Simulation summary

TlPb₂Te₂Br (I4/mmm); r²SCAN; volume per atom: 36 Å3/atom
TiOF₂ (C2/m); r²SCAN; volume per atom: 13 Å3/atom
NaPb₂BiS₄ (P4/nmm); r²SCAN+rVV10; volume per atom: 25 Å3/atom
CoSc7I12 (R-3); r²SCAN; volume per atom: 34 Å3/atom
HBrO (P2₁2₁2₁); r²SCAN+rVV10; volume per atom: 18 Å3/atom
Na₂BeGeO₄ (I4̄); r²SCAN; volume per atom: 11 Å3/atom
ZnBe₂I₄Br₂ (Ibam); rev-vdW-DF2; volume per atom: 33 Å3/atom
BaSn(PO₄)₂ (R3̄); r²SCAN; volume per atom: 13 Å3/atom [observed: BaSn(PO4)2 (C2/m): volume 14.13 Å³/atom (293 K, diffraction)]
MgAl2Te2S2 (R-3m); r²SCAN; volume per atom: 27 Å3/atom
Cs₂Al[B(OH)₄](OH)₄ (P4₂/n); r²SCAN; volume per atom: 12 Å3/atom
Cs₂PbAs₂ (Ibam); r²SCAN+rVV10; volume per atom: 41 Å3/atom
chalcopyrite ZnSiP₂ (I4̄2d); HSE06+D3; volume per atom: 18 Å3/atom
Cu₂AuVSe₄ (P4̄2m); r²SCAN; volume per atom: 23 Å3/atom
AcNi₂Sb₂ (P4/nmm); r²SCAN; volume per atom: 21 Å3/atom
NbSiAs (P4/nmm); PBEsol; volume per atom: 16 Å3/atom [observed: volume 16.04 Å³/atom (diffraction)]
MgAl₆Si₄ (R3̄c); r²SCAN; volume per atom: 18 Å3/atom